First-principles data

crystal & space group & method & volume [Å³/atom] & observed \\
\hline
TiVO4 & Pmc21, #26 & PBEsol & 16.0 & - \\
Ca2SeTe & R3m, #160 & r²SCAN & 39.7 & - \\
LaAsTe & Pnma & r²SCAN & 28.9 & volume 28.05 Å³/atom (153 K, diffraction) \\
HfScN2 & P4/mmm & PET-MAD-S 1.6 (machine-learned potential) & 11.4 & - \\
C & Fd-3m & BLYP & 6.0 & volume 5.67 Å³/atom (diffraction) \\
Nb2V2CN3 & Cm, #8 & PET-MAD-S 1.6 (machine-learned potential) & 10.0 & - \\
α-PtO2 & P-3m1, #164 & LDA & 11.1 & - \\
Cu3Au-type Ag3Au & - & EAM (force field) & 16.8 & - \\
Heusler TiFe2Sn & - & PBEsol & 13.2 & volume 13.96 Å³/atom (diffraction) \\
NaAuF4 & I4/mcm, #140 & PET-MAD-S 1.6 (machine-learned potential) & 13.7 & volume 13.90 Å³/atom (diffraction) \\
Mg3ZnCd2S3Se3 & P31m, #157 & PBEsol & 24.3 & - \\
Zn3NiTiSiO8 & R3m, #160 & CHGNet 0.3.0 (machine-learned potential) & 10.5 & - \\
SnAl2GeO6 & R3 & SevenNet-0 (machine-learned potential) & 10.5 & - \\
BiScTe3 & Cm, #8 & LDA & 30.5 & - \\
GaAlN2 & P3m1, #156 & PET-OMAD-S (machine-learned potential) & 10.9 & - \\
InGaS3 & Cm & PBE & 25.2 & - \\
ScGaO3 & C2/m, #12 & MACE-MPA-0+D3(BJ) (machine-learned potential) & 11.9 & - \\
RuV2WO10 & Pmn21, #31 & r²SCAN+rVV10 & 15.3 & - \\
Ag2Au & C2/c, #15 & EAM (force field) & 16.8 & - \\
Cs3RbAu7Sn2 & R3m, #160 & PBEsol & 30.4 & - \\
MgCd2ZnTe4 & Cm, #8 & PET-OMat-S (machine-learned potential) & 34.1 & - \\
In5AlN4As2 & Cm, #8 & PBE & 18.6 & - \\
HgMg4Te5 & I-4 & r²SCAN & 34.1 & - \\
BTaO4 & I41/amd & PBEsol & 8.8 & volume 8.82 Å³/atom (diffraction) \\
CuAu-ordered Ga2SbAs & P-4m2, #115 & PBE & 26.8 & - \\
FeNiCu & P3m1 & PBEsol & 10.9 & - \\
Pb3CdTe4 & R-3m, #166 & PBEsol & 31.7 & - \\
SnGe2 & Imm2, #44 & PET-OMat-S (machine-learned potential) & 27.9 & - \\
AlIn2Ga3P6 & Cm, #8 & GFN1-xTB (tight binding) & 24.0 & - \\
half-Heusler YNiSb & - & PET-OMat-S (machine-learned potential) & 21.4 & volume 20.96 Å³/atom (diffraction) \\
RuAl & R-3m & rVV10 & 13.8 & RuAl (Pm-3m): volume 13.39 Å³/atom (diffraction) \\
CsICl2 & R-3m & LDA & 31.2 & volume 35.27 Å³/atom (diffraction) \\